Calculated properties

Calculations on In₂GaAlN₄ [Pm] with GFN1-xTB (tight binding) yield a K0 of 87 GPa.

With EAM (force field), we obtain for Fe3PtPd4Ni4 [Pm] a K0 of 158 GPa.

With PET-OMAD-S (machine-learned potential), we obtain for Na₂Cd₃Se₃S [R3m] a K0 of 37 GPa.

Calculations on TaVNbTe₆ [Cm] with MACE-MPA-0 (machine-learned potential) yield a K0 of 33 GPa.

With GGA-PBE, we obtain for In₃Ga₂P₃As₂ [Imm2] a K0 of 60 GPa.

Experiment gives GeTe (R3m) a bulk modulus of 36.7 GPa (resonant ultrasound spectroscopy at room temperature). With GGA-PBE, we obtain for cubic germanium(II) telluride [Fm-3m] a K0 of 50 GPa.

With LDA+SOC, we obtain for WMoSe₂S₂ [P3m1] a K0 of 59 GPa.

With GGA-PBEsol, we obtain for In₄AsPSb₂ [Pm] a K0 of 49 GPa.